At the PW91 level, lithium manganese tin oxide (LiMnSnO$_{4}$) (space group No. 26) (FM) (remark: doubtful: it includes the strain energy of another functional's geometry) shows a heat of formation of -1.72 eV atom⁻¹. At the PBEsol level, magnesium zinc oxide (Mg$_{2}$ZnO$_{3}$) (space group No. 12) shows a low-frequency dielectric constant of 13.8. At the SCAN level, the W-Ag compound W$_{4}$Ag (space group No. 139) (remark: doubtful: it includes the strain energy of another functional's geometry) shows a heat of formation of 0.51 eV atom⁻¹. At the PBE+D2 level, WC-type MoN (space group No. 187) (remark: doubtful: it includes the strain energy of another functional's geometry) shows a heat of formation of -0.45 eV atom⁻¹. In experiments on MoN (phase not stated), the formation enthalpy is -17 kcal/mol. According to HSE06, a two-dimensional (2D) nanosheet of tungsten sulfide (WS$_{2}$) (both in-plane lattice constants changed by +2.4%) has a calculated lowest direct band-gap energy E$_{dir}$ of 2.103 eV. At the PBEsol level, PbFCl-type ClOY shows a hole effective mass (harmonic mean over directions) of 0.930 mₑ. At the PBEsol level, zirconium tungsten carbide (ZrWC$_{2}$) (space group No. 187) (+2.4% axial strain along [1$\bar{1}$00] at fixed cross-section) shows a N(E) within ~0.2 eV of E$_{F}$ of 0.651 states/eV per atom, a mean Fermi velocity ⟨v$_{F}$⟩ of 3.024 10⁵ m/s, a strain energy of 9.516 meV/atom and a uniaxial stress (+ tensile, − compressive) of 11.10 GPa. At the MACE-MPA-0 (machine-learned potential) level, KLuSn2O6 (space group P4/mmm) (remark: without LO-TO splitting) shows a highest optical phonon frequency at Γ of 774 cm⁻¹. At the CHGNet 0.3.0 (machine-learned potential) level, dhcp Al (ε$_{biax}$ = +3% in the (0001) plane) shows a volume per atom of 16.8 A^3/atom. Measurements on unstrained Al (Fm-3m) find a volume of 16.60 Å³/atom (diffraction). At the TPSS level, MgSO4 (space group I-4) shows an average electron effective mass of 0.61 mₑ. At the PBE level, CoPtAgAl (space group P4mm) shows a lowest Γ-point phonon frequency excluding acoustic modes (imaginary reported as negative) of 89.42 cm⁻¹. According to B3PW91, ordered InP$_{0.5}$As$_{0.5}$ (space group No. 115) has a calculated E$_{gap}$ of 1.26 eV.